* fergusonite yttrium niobate (space group C2/c), Mn-on-Y substitution, 1 out of 4: DFT (PBEsol) lattice constant a 6.839 Å, lattice constant b 10.91 Å, lattice constant c 4.987 Å, mean distance from the doped site to its 8 nearest neighbours 2.361 Å, change in volume per atom -2.187 %
* Cs6AlSb3 (space group P21/m, no. 11): DFT (r2SCAN) lattice constant a 10.99 Å, lattice constant b 6.559 Å, lattice constant c 12.83 Å, density 4.354 g/cm³, mean distance to the nearest neighbour 3.371 Å, β of the conventional cell 101.1 ° [experimental value: a = 10.845, b = 6.507, c = 12.707 Å (diffraction structure determination, on the paper's own axes)]
* Cu2ZnSnSe4 (space group I-42m), W substituting for Sn, 1 in 4: DFT (r2SCAN) lattice constant a 5.679 Å, lattice constant c 11.33 Å, mean distance from the doped site to its 4 nearest neighbours 2.441 Å, change in volume per atom -1.205 %
* WC-type RuB: DFT (r2SCAN) lattice constant a 2.857 Å, lattice constant c 2.844 Å [experimental value: a = 2.852, c = 2.855 Å (WC type)]
* Ag2TeS (space group Cmc21, no. 36): DFT (r2SCAN) lattice constant a 4.546 Å, lattice constant b 10.39 Å, lattice constant c 8.437 Å
* SiGe (space group Pnnm): hybrid DFT (HSE06) lattice constant a 5.543 Å, lattice constant b 7.843 Å, lattice constant c 3.926 Å, density 3.920 g/cm³, mean distance to the nearest neighbour 2.373 Å, shortest distance between two atoms other than H 2.345 Å
* SrLaAuGe (space group F-43m, no. 216), Al incorporated on the Ge sublattice (Al_Ge), site fraction 1/8: DFT (r2SCAN) lattice constant a 7.596 Å, mean distance from the doped site to its 8 nearest neighbours 3.361 Å, change in volume per atom 0.486 %
* LaCu2Al3 (space group P6/mmm, no. 191): DFT (r2SCAN) lattice constant a 5.456 Å, lattice constant c 4.099 Å
* PtPdTe2Se2 (space group Pc, no. 7), Br incorporated on the Te sublattice (Br_Te) (next to 1 Pd, 2 Pt and 1 Se), site fraction 1/8: DFT (PBEsol) lattice constant a 6.350 Å, lattice constant b 6.344 Å, lattice constant c 6.366 Å, mean distance from the doped site to its 4 nearest neighbours 2.827 Å, change in volume per atom -0.117 %
* AgCu2PS4 (space group Pmn21, no. 31), Fe incorporated on the P sublattice (Fe_P), site fraction 1/4: DFT (r2SCAN) lattice constant a 7.608 Å, lattice constant b 6.294 Å, lattice constant c 6.218 Å, mean distance from the doped site to its 4 nearest neighbours 2.197 Å, change in volume per atom 0.780 %
* Ca3Pt4Si2 (space group C2/m, no. 12): DFT (r2SCAN) lattice constant a 10.62 Å, lattice constant b 4.251 Å, lattice constant c 8.371 Å
* Nb6C3N (space group R3), B substituting for C (site 1 of 3), 1 in 12: DFT (r2SCAN) lattice constant a 5.444 Å, lattice constant c 15.10 Å, mean distance from the doped site to its 6 nearest neighbours 2.243 Å, change in volume per atom 0.464 %
* HgZn5S6 (space group P3m1, no. 156), Cl incorporated on the S sublattice (Cl_S) (site 5 of 6), site fraction 1/24: DFT (r2SCAN) lattice constant a 3.861 Å, lattice constant c 19.33 Å, mean distance from the doped site to its 4 nearest neighbours 2.576 Å, change in volume per atom 1.281 %
* Ca2Zn4Ga3Al (space group C222, no. 21), In incorporated on the Ga sublattice (In_Ga) (5-fold site), site fraction 1/9: DFT (r2SCAN) lattice constant a 5.871 Å, lattice constant b 5.887 Å, lattice constant c 11.05 Å, mean distance from the doped site to its 5 nearest neighbours 2.671 Å, change in volume per atom 1.737 %
* TiIr2 (space group C2/m), Pt substituting for Ir (next to 7 Ir and 5 Ti), 1 in 24: DFT (r2SCAN) lattice constant a 8.599 Å, lattice constant b 3.892 Å, lattice constant c 5.419 Å, mean distance from the doped site to its 12 nearest neighbours 2.755 Å, change in volume per atom 0.173 %
* Ti2Mo5CrN8 (space group P3m1, no. 156): DFT (r2SCAN) lattice constant a 2.844 Å, lattice constant c 22.15 Å
* L21 TiCo2Al, Nb incorporated on the Al sublattice (Nb_Al), x_Nb = 12.5%: DFT (r2SCAN) lattice constant a 5.847 Å, mean distance from the doped site to its 8 nearest neighbours 2.514 Å, change in volume per atom 2.507 %
* Ta3Sn (space group P4/mmm): DFT (r2SCAN) lattice constant a 4.443 Å, lattice constant c 3.756 Å
* hexagonal CrSi2, Cd incorporated on the Si sublattice (Cd_Si), x_Cd = 16.7%: DFT (r2SCAN) lattice constant a 4.560 Å, lattice constant c 6.434 Å, mean distance from the doped site to its 10 nearest neighbours 2.627 Å, change in volume per atom 11.03 %
* NaLi2Sb (space group Fm-3m, no. 225): DFT (r2SCAN) lattice constant a 6.807 Å
* B5N4P (space group I-4m2, no. 119): hybrid DFT (HSE06) lattice constant a 2.676 Å, lattice constant c 19.05 Å, density 3.435 g/cm³, mean distance to the nearest neighbour 1.621 Å, mean distance from P to its 4 nearest neighbours 1.843 Å
* K2Sb2SeTe3 (space group P1, no. 1): DFT (PBEsol) lattice constant a 6.531 Å, lattice constant b 6.848 Å, lattice constant c 7.570 Å
* C2NH8Br (space group P21/m, no. 11), Se incorporated on the Br sublattice (Se_Br), site fraction 1/4: HSE06+D3 lattice constant a 4.504 Å, lattice constant b 6.163 Å, lattice constant c 8.390 Å, mean distance from the doped site to its 3 nearest neighbours 2.345 Å, change in volume per atom 1.163 %
* CuFeSb (space group R-3m, no. 166), Co incorporated on the Fe sublattice (Co_Fe), site fraction 1/8: DFT (PBEsol) lattice constant a 4.040 Å, lattice constant c 19.73 Å, mean distance from the doped site to its 11 nearest neighbours 2.588 Å, change in volume per atom -0.416 %
* spinel CuInSnS4 (space group Imma, no. 74), Cd incorporated on the In sublattice (Cd_In), site fraction 1/4: DFT (r2SCAN) lattice constant a 7.387 Å, lattice constant b 7.482 Å, lattice constant c 10.55 Å, mean distance from the doped site to its 6 nearest neighbours 2.654 Å, change in volume per atom 0.080 %
* D019 Fe3Ge (space group P63/mmc), Mn substituting for Ge, 1 in 6: DFT (PBEsol) (remark: doubtful) lattice constant a 5.039 Å, lattice constant c 4.105 Å, mean distance from the doped site to its 12 nearest neighbours 2.511 Å, change in volume per atom -1.590 %
* In4Ga2AlP7 (space group R3m, no. 160), Hg incorporated on the In sublattice (Hg_In) (site 3 of 4), site fraction 1/12: DFT (r2SCAN) lattice constant a 4.032 Å, lattice constant c 69.61 Å, mean distance from the doped site to its 4 nearest neighbours 2.513 Å, change in volume per atom -0.224 %
* Fe2O3 (space group R-3c, no. 167), Be incorporated on the Fe sublattice (Be_Fe), x_Be = 12.5%: DFT (PBEsol) lattice constant a 4.703 Å, lattice constant c 13.34 Å, mean distance from the doped site to its 6 nearest neighbours 2.005 Å, change in volume per atom 0.641 %
* RuIrCo4 (space group Amm2): DFT (PBEsol) lattice constant a 4.088 Å, lattice constant b 2.596 Å, lattice constant c 13.16 Å, density 12.58 g/cm³, mean distance to the nearest neighbour 2.463 Å, shortest distance between two atoms 2.427 Å
* Al5As2Sb3 (space group Cm, no. 8), Sn incorporated on the Sb sublattice (Sn_Sb) (site 2 of 2), site fraction 1/9: DFT (r2SCAN) lattice constant a 7.280 Å, lattice constant b 21.27 Å, lattice constant c 4.205 Å, mean distance from the doped site to its 4 nearest neighbours 2.635 Å, change in volume per atom 0.061 %
* MgZn4O5 (space group R3m, no. 160): DFT (r2SCAN) lattice constant a 3.226 Å, lattice constant c 39.44 Å
* La4YSn3 (space group I4/mcm, no. 140): DFT (r2SCAN) lattice constant a 12.60 Å, lattice constant c 6.390 Å, density 6.556 g/cm³, mean distance to the nearest neighbour 3.258 Å, shortest distance between two atoms 3.168 Å